cubic antiperovskite INa₃O, +2.4% biaxial strain in the (001) plane, other dimensions held
functional: PBE
static dielectric constant: 9.2

Li₂Se₆SnW in R3, #146
functional: PBE
remark: doubtful: it includes the strain energy of another functional's geometry
formation energy: -0.49 eV/atom

HgP₂Ru in R3m, #160
functional: LAK
volume: 21.9 Å³/atom

Hf2ZrTiO8 in Pm, -2.4% uniaxial strain along [001]
functional: PET-OMAD-S+D3(BJ) (machine-learned potential)
energy relative to the unstrained cell: 2.227 meV/atom
uniaxial stress, positive in tension: -2.614 GPa

AgTlTe2 in I-4m2
functional: r2SCAN
formation energy: -0.05 eV/atom
expt.: formation enthalpy = -71.51 kJ/mol (298 K, EMF)

body-centered cubic tantalum
functional: PBEsol
density of states within about 0.2 eV of the Fermi level: 1.308 states/eV per atom
mean Fermi velocity: 6.117 10⁵ m/s

BiLaO₆Sr₂ in P4/mmm, #123
functional: PBEsol
volume: 16.9 Å³/atom

Mo₂NbW in P2/m, #10, -1% biaxial strain in the (001) plane
functional: PBE
density of states within about 0.2 eV of the Fermi level: 0.470 states/eV per atom
mean Fermi velocity: 7.234 10⁵ m/s
energy relative to the unstrained cell: 3.952 meV/atom
mean in-plane stress, positive in tension: -3.893 GPa

ClScTe, two-dimensional structure, +1% uniaxial strain along a shortest lattice vector
functional: r2SCAN
remark: doubtful
lattice constant b: 6.165 Å

PbSb2O6-type SrSb2O6 in P-31m, -1.5% biaxial strain in the (0001) plane
functional: PBE+D3(BJ)
volume: 14.8 Å³/atom
expt.: unstrained SrSb2O6 (P-31m): volume = 14.35 Å³/atom (294 K, diffraction)

AlGaN₄Sb₂ in P3m1, #156
functional: PBE
computed band gap: 0.00 eV

Fe₂MnNi₃ in P4/mmm, #123, -0.5% biaxial strain in the (001) plane
functional: LDA
density of states within about 0.2 eV of the Fermi level: 1.079 states/eV per atom
spin polarisation near the Fermi level: -15.47 %
largest spin moment on one atom: 2.268 μB
mean in-plane stress, positive in tension: -2.591 GPa